First-principles data

V0.25Cr0.75B2 (No. 191), random-alloy phase / r2SCAN / enthalpy of formation: -0.4 eV/atom
rhombohedral SrZrN2 (No. 166) / r2SCAN / enthalpy of formation: -1.6 eV/atom
Ag0.75Cu0.25InSe2 (I-42d), random alloy / r²SCAN+rVV10 / enthalpy of formation: -0.5 eV/atom
Cd0.1Mg0.9CN2 (No. 166), random-alloy phase / r2SCAN / enthalpy of formation: -0.7 eV/atom
ZnVCrO4 (No. 88), random-alloy phase / r²SCAN+U / enthalpy of formation: -2.3 eV/atom
cubic RbMg4Mn6O15 (No. 229) / r2SCAN / enthalpy of formation: -2.4 eV/atom
CdMgSe (Cd content 48.6%) (No. 216), random-alloy phase / r²SCAN+rVV10 / enthalpy of formation: -1.1 eV/atom
tetragonal Ti2OF5 (No. 139) / r2SCAN / enthalpy of formation: -3.6 eV/atom
cubic lanthanum zirconate (No. 227) / r2SCAN / enthalpy of formation: -3.8 eV/atom [expt.: formation enthalpy -4102 kJ/mol, or -3.865 eV/atom (powder, 298 K, high-temperature oxide melt drop solution calorimetry)]
mitrofanovite Pt3Te4 / r²SCAN+rVV10 / enthalpy of formation: -0.4 eV/atom
Cu2GeSeS2 (Imm2) / r2SCAN / enthalpy of formation: -0.4 eV/atom
ZrSiSSe (Se content 25%) (No. 129), random-alloy phase / r2SCAN / enthalpy of formation: -1.3 eV/atom
rhombohedral SrPu3Br8 (No. 166) / r²SCAN+rVV10 / enthalpy of formation: -1.9 eV/atom
CdSn0.5Si0.5P2 (No. 122), random-alloy phase / r²SCAN+rVV10 / enthalpy of formation: -0.2 eV/atom
monoclinic SnV3O9 (No. 9) / r²SCAN+U / enthalpy of formation: -2.2 eV/atom
tetragonal Y4HfN5 (No. 79) / r2SCAN / enthalpy of formation: -2.0 eV/atom
UCoAs2 (P4/nmm) / r2SCAN / enthalpy of formation: -0.7 eV/atom
monoclinic La3BiO3 (No. 12) / r2SCAN / enthalpy of formation: -3.0 eV/atom
Y0.75Sc0.25B2 (No. 191), random-alloy phase / r2SCAN / enthalpy of formation: -0.7 eV/atom
Mo0.65Hf0.35Se2 (No. 160), random-alloy phase / r²SCAN+rVV10 / enthalpy of formation: -0.9 eV/atom
Al0.25Sc0.75F3 (No. 167), random-alloy phase / r2SCAN / enthalpy of formation: -4.1 eV/atom
MnNiAs (P-62m) / r2SCAN / enthalpy of formation: -0.4 eV/atom
(Nb0.25Cr0.75)2AlC (No. 194), random-alloy phase / r2SCAN / enthalpy of formation: -0.2 eV/atom
Mg0.867Pt0.133S (No. 225), random-alloy phase / r2SCAN / enthalpy of formation: -1.4 eV/atom
In2IrO6 (P42/mnm) / r2SCAN / enthalpy of formation: -1.3 eV/atom
Zr(Te0.7405Se0.2595)2 (No. 164), random-alloy phase / r²SCAN+rVV10 / enthalpy of formation: -1.2 eV/atom
monoclinic Y2AlCrO6 (No. 14) / r²SCAN+U / enthalpy of formation: -3.5 eV/atom
luberoite (Pt5Se4) / r2SCAN / enthalpy of formation: -0.4 eV/atom [expt.: formation enthalpy -242.7 kJ/mol (monoclinic, 298 K)]
rhombohedral calcium orthoborate (No. 167) / r2SCAN / enthalpy of formation: -3.1 eV/atom [expt.: formation enthalpy -3421.3 kJ/mol (298 K)]
tetragonal GdB2C2 (No. 127) / r2SCAN / enthalpy of formation: -0.5 eV/atom
tetragonal BaLa2PdO5 (No. 127) / r2SCAN / enthalpy of formation: -2.9 eV/atom
BaMo0.7Sn0.3(PO4)2 (No. 2), random-alloy phase / r²SCAN+U / enthalpy of formation: -2.7 eV/atom